ZnO, +1% uniaxial deformation along [0001] by PET-OMAD-S+D3(BJ) (machine-learned potential) -> mean atomic volume 11.6 Å³ per atom; vs observed: unstrained ZnO (P63mc): volume 11.90 Å³/atom (293 K, diffraction)
InAl₂PAs₂ (I4̄m2) by DFT-PBEsol (remark: without LO-TO splitting) -> highest Γ-point phonon frequency 396 1/cm
Ba2ZnN2 (I4/mmm) by HSE06@PBE -> calculated energy band gap 1.24 eV
Ta₂HfC₃ (I4/mmm) by DFT-PBEsol -> E_form -0.80 eV/atom
PtAs2 (Pa-3) by WC (remark: doubtful: it includes the strain energy of another functional's geometry) -> E_form -0.46 eV/atom; vs observed: formation enthalpy -175.7 kJ/mol (powder, 298 K, torsion effusion decomposition pressures)
TiNb₂ (P3̄m1), with the lattice vectors of TiW₂ by DFT-PBEsol -> 300 K lattice-scattering resistivity in the basal plane 49.34 uOhm cm, 300 K lattice-scattering resistivity along c 29.42 uOhm cm, electron-phonon coupling constant λ 1.130, electron mean free path (EMFP) at 300 K 2.008 nm
PtRuAgAl (I4̄m2), with the lattice vectors of TiRuAgAl by DFT-PBE (remark: doubtful) -> largest local magnetic moment (spin contribution) 0.654 μB
ε-HfH2 (I4/mmm) by DFT-PBEsol -> compression modulus 158 GPa